Calculated properties

chalcopyrite MgSiN2 [I-42d], (110) surface, 4.9 Å film | TPSS | calculated lowest direct band-gap energy E$_{dir}$ 2.313 eV; vs experimental value: MgSiN2 (Pna21): smallest direct gap = 6.35 eV (film, optical transmittance)
Li$_{2}$Pd$_{4}$SnZn [R-3m], neutral Pd antisite on the Zn site, 32-site supercell | SCAN | density of electronic states g(E) within roughly 0.4 eV on either side of the Fermi level 0.347 states/eV per atom
GaInO$_{3}$ [R3c], neutral In antisite on the Ga site, 40-site supercell | HSE06@PBE | calculated largest energy gap near the Fermi level 3.341 eV | calculated HOMO-LUMO gap 3.341 eV; vs experimental value: undoped GaInO3 (β-Ga2O3 type, C2/m): band gap = 3.3 eV (approximate)
PtRu$_{3}$ [Pmm2] | DFT (r2SCAN) | cell parameter a 2.734 Å | unit-cell edge length b 4.327 Å | cell length c 4.725 Å
HfNbW2O8 [Pmmm] | DFT (r2SCAN) (remark: doubtful: it includes the strain energy of another functional's geometry) | HfNb$_{3}$O$_{8}$–HfW$_{3}$O$_{8}$ mixing energy (Pmmm endmembers as reference) 17.74 meV/atom
Al$_{9}$BaFe$_{2}$ [P6/mmm], Au at the Fe position, with 25% gold | DFT (LDA) | density of electronic states g(E) within roughly 0.4 eV on either side of the Fermi level 0.355 states/eV per atom
wurtzite magnesium oxide, neutral native Mg interstitial, 36-site supercell | DFT-PBEsol (remark: doubtful: the result may have an error that comes from the set-up or the analysis) | max. displacement of host atoms 1.867 Å
Si3Ge2Sn [P3m1], (11-20) surface, 4.0 Å film, hydrogen-capped | HSE03 | E$_{vac}$ − E$_{VBM}$ 5.32 eV
Fe$_{2}$S$_{3}$Te [Pm] | DFT-PBEsol | mean bond length at the Te site for 3-fold coordination 2.415 Å | mean bond length at the S site for 3-fold coordination 2.249 Å
In5AlN6 [P3m1], neutral N vacancy (site 6 of 6), 36-atom cell, from the pure elements | SevenNet-0 (machine-learned potential) | defect formation energy 1.95 eV
hafnium titanate (HfTiO$_{4}$) [P-42$_{1}$m], Zr at the Ti position, 1 out of 4 | DFT (LDA) | calculated largest energy gap near the Fermi level 2.421 eV | calculated HOMO-LUMO gap 2.421 eV; vs experimental value: HfTiO4 (orthorhombic, Pbcn): optical gap = 3.42 eV (film, as deposited, indirect allowed transition, XPS Hf:Ti 0.48:0.52, optical absorption)
BN [P-6m2] | r2SCAN+rVV10 (remark: doubtful) | direction-averaged hole mass m$_{h}$ (harmonic mean) 0.943 m_0
HgMgO$_{2}$ [P3m1], (11-20) face, t$_{film}$ = 5.1 Å | DFT-PBEsol | EA 4.23 eV
germanium nitride (Ge$_{3}$N$_{4}$), (0001)-oriented film, around 8 angstroms thick, outermost nitrogen swapped out for phosphorus | RPBE | EA 4.49 eV
TaCu [R-3m] | DFT-PBE | density of electronic states g(E) within roughly 0.4 eV on either side of the Fermi level 0.741 states/eV per atom
CNb$_{2}$O [R-3m] | MACE-MPA-0 (machine-learned potential) | ΔH$_{f}$ -1.23 eV/atom